Calculated properties

rhombohedral Sc4CoCu2Ga in R-3m was studied in PET-OMat-S (machine-learned potential), where its bulk modulus equals 91 GPa.

Within RPA@PBEsol, Nb6IrCo in I4/mmm (remark: doubtful: it includes the strain energy of another functional's geometry) is found to have a formation energy of -0.15 eV per atom.

L12 CoPt3 was studied in DFT-r2SCAN, where its elastic constant C12 equals 195.3 GPa, its elastic constant C44 equals 119.4 GPa, its largest spin moment on one atom equals 2.259 μB, its Poisson's ratio (Hill average) equals 0.323, its longitudinal speed of sound in a polycrystal equals 4.505 km/s and its transverse speed of sound in a polycrystal equals 2.304 km/s. Measurements on it find a C44 of 102 GPa (L12 ordered (Cu3Au type), single crystal, 300 K, inelastic neutron scattering) and an ordered moment of 1.64 μB (L1_2 ordered, for Co, bulk, chemically ordered, polarized neutron scattering).

Within DFT-PBEsol, orthorhombic Cu6MgGe in Cmmm (Cmmm ordered phase) is found to have a formation energy of -0.03 eV per atom.

Within rev-vdW-DF2, Al4SeS3 in P1 (on the lattice of Ga4SeS3) (remark: doubtful) is found to have a mean electron effective mass of 0.44 electron masses.

monoclinic Bi3SbV4O16 in P2 (-1.6% isotropic strain within the (100) plane) was studied in DFT-HSE06, where its theoretical band gap equals 2.98 eV.

Hg5ZnS2Te4 in P3m1 (+2% uniaxial strain along [1-100], other dimensions held) was studied in DFT-PBEsol, where its energy relative to the unstrained cell equals 2.414 meV/atom and its uniaxial stress, positive in tension equals 1.330 GPa.

rutile-type IrO2 was studied in TM, where its formation energy equals -0.82 eV per atom. In the lab, it shows a formation enthalpy of -242.7 kJ/mol (298.15 K).